1. orthorhombic CdZnSe₂ in Pmc2₁: PET-OMat-S (machine-learned potential) formation energy -0.66 eV per atom
2. orthorhombic TaNbO₅ in Pmc2₁: PBE formation energy -2.70 eV per atom
3. trigonal GaAlP₂ in P3m1: LDA (remark: doubtful: it includes the strain energy of another functional's geometry) formation energy -0.52 eV per atom
4. ZrSnSe4 in P2/m: LDA (remark: doubtful: it includes the strain energy of another functional's geometry) formation energy -0.78 eV per atom
5. hexagonal NdMn₆Si₅Ge in P6mm: PBE formation energy -0.38 eV per atom
6. orthorhombic Co₂Ni₂Cu in Immm: MACE-MPA-0 (machine-learned potential) formation energy 0.03 eV per atom
7. cubic KLaHfTiO₆ in F4̄3m: WC formation energy -3.37 eV per atom
8. ZnB2CSi in Pmn21: PBEsol formation energy 0.43 eV per atom
9. tetragonal ScAu₂ in I4/mmm: PBE formation energy -0.84 eV per atom; vs lab value: formation enthalpy -250.2 kJ/mol, or -0.8644 eV/atom (high-temperature direct synthesis calorimetry)
10. scheelite-type ZrGeO₄: PBE (remark: doubtful: it includes the strain energy of another functional's geometry) formation energy -2.50 eV per atom
11. orthorhombic SnSiO₄ in Pmn2₁: r²SCAN (remark: doubtful: it includes the strain energy of another functional's geometry) formation energy -2.28 eV per atom
12. tetragonal Sr₂HfTiO₆ in P4mm: PBEsol formation energy -3.37 eV per atom